Crystal	Symmetry	System	Theory	Remark	Highest zone-center phonon [cm-1]	experimental value
SnHfSr2O6	Fm-3m	-	r2SCAN	without LO-TO splitting	852	-
Y2GeSiO7	Cm	-	PBEsol	without LO-TO splitting	1010	-
Na2O	Pn-3m	-	PBE+D3	without LO-TO splitting	435	-
Al3PAsSb	Imm2	-	PET-OMAD-S+D3(BJ) (machine-learned potential)	without LO-TO splitting	408	-
half-Heusler AlLiGe	-	-	PBEsol	without LO-TO splitting	340	-
Ca2OF2	Cmmm	-	SevenNet-l3i5 (machine-learned potential)	without LO-TO splitting	556	-
InSc2N3	P-3m1	-	r2SCAN	without LO-TO splitting	633	-
AlNbN2	P-6	-	SevenNet-l3i5 (machine-learned potential)	without LO-TO splitting	633	-
zinc-blende BP	F-43m	under biaxial strain of +0.75% in the (001) plane	PBEsol	without LO-TO splitting	818	unstrained BP (zinc blende, F-43m): highest zone-centre phonon 794 cm⁻¹ (300 K, Raman scattering)
cubic BAs	F-43m	-0.8% biaxial strain in the (001) plane	RPBE	without LO-TO splitting	684	unstrained BAs (zinc blende, F-43m): highest zone-centre phonon 697.7 cm⁻¹ (single crystal, Raman spectroscopy)
Co3Ti3Ge2Si	P-6	-	MACE-MPA-0 (machine-learned potential)	without LO-TO splitting	409	-
AlTa6SiC4	P-6m2	-	PET-OMat-S (machine-learned potential)	without LO-TO splitting	642	-
SnCO4	C2/m	-	PBEsol	without LO-TO splitting	1113	-
α-Ti	P63/mmc	-	r2SCAN	without LO-TO splitting	171	-
Mo5TaN6	C2/m	-	PET-MAD-S 1.6 (machine-learned potential)	without LO-TO splitting	539	-
Al4P3As	Amm2	-	PBE	without LO-TO splitting	418	-
tetragonal TiPbO3	-	under biaxial strain of -1% in the (001) plane	PBE	without LO-TO splitting	750	unstrained TiPbO3 (tetragonal perovskite, P4mm): highest zone-centre phonon 626.8 cm⁻¹ (ceramic, 300 K, unpolarised Raman)
Ga2CaP2	P63/mmc	under biaxial strain of +2.4% in the (0001) plane	PBE	without LO-TO splitting	300	-
HgMgSe2	R3m	-	PBEsol	without LO-TO splitting	270	-
CdHg2S3	Imm2	-	MACE-MPA-0 (machine-learned potential)	without LO-TO splitting	254	-
Mo2W2Se7Te	Pm	-	GFN1-xTB (tight binding)	doubtful: it relaxed to a cell whose proportions differ from the given one's by over 8%; without LO-TO splitting	303	-
chalcopyrite GaAgSe2	I-42d	under biaxial strain of -3.6% in the (001) plane	r2SCAN	without LO-TO splitting	247	unstrained GaAgSe2 (I-42d): highest zone-centre phonon 252.1 cm⁻¹ (polarised infrared spectroscopy)
TiN	-	+1% strain along [001], no Poisson relaxation	GFN1-xTB (tight binding)	without LO-TO splitting	282	-
Rb3Cl2Br	P-6m2	-	PBE+D3(BJ)	without LO-TO splitting	165	-
GaAlNP	Pmm2	-	r2SCAN	without LO-TO splitting	579	-
cubic FeVSb	-	-	LDA	without LO-TO splitting	291	-
AlAgTe2O8	P2/c	-	PET-MAD-S 1.6 (machine-learned potential)	without LO-TO splitting	797	-
HfGeO4	Cmmm	-	LDA	without LO-TO splitting	820	-
Ge2SnTiO6	P4/mmm	-	SevenNet-0 (machine-learned potential)	without LO-TO splitting	865	-
rock-salt LiCl	Fm-3m	-	PBEsol	without LO-TO splitting	207	LiCl (Fm-3m): highest zone-centre phonon 201 cm⁻¹ (film, far-infrared transmission)
TlAlBi2	P4/mmm	-	PET-MAD-S 1.6 (machine-learned potential)	without LO-TO splitting	178	-
CuAu-ordered Ga2SbAs	P-4m2	under biaxial strain of +2.25% in the (100) plane	PW91	without LO-TO splitting	226	-